Computed values

With DFT (PBEsol), we obtain for TlSeS (P21/c) a conduction-band effective mass of 0.75 m0.
With DFT-LDA, we obtain for In2Ga2NSb3 (P3m1) a density of states within about 0.2 eV of the Fermi energy of 0.188 states/eV per atom.
With DFT (PBEsol), we obtain for Na2NiO2 (R-3m) (remark: without LO-TO splitting) a top zone-centre optical mode of 440 cm-1.
With vdW-DF2, we obtain for Sr3AgPd2Zn3Ga3 (Cm) an enthalpy of formation of -0.49 eV per atom.
Calculations on CdS (R3m) with SevenNet-0+D3(BJ) (machine-learned potential) yield a cell volume per atom of 25.3 Å³/atom. Measurements on CdS (F-43m) find a volume of 24.81 Å³/atom (diffraction).
With PET-OMAD-S+D3(BJ) (machine-learned potential), we obtain for CsKCaH4 (I4mm) an elastic stiffness coefficient c44 of 8.95 GPa, a ν_H of 0.221, a longitudinal acoustic velocity (polycrystalline average) of 3.757 km/s, an aggregate shear-wave velocity V_S of 2.248 km/s and a Debye temperature Θ_D from the average sound velocity of 274.6 K.
Calculations on ordered W0.5Mo1.5Nb (Cmmm) with WC yield a density of states within about 0.2 eV of the Fermi energy of 0.534 states/eV per atom.
With HISS, we obtain for TaNbSb2O10 (Amm2) a cell volume per atom of 16.6 Å³/atom.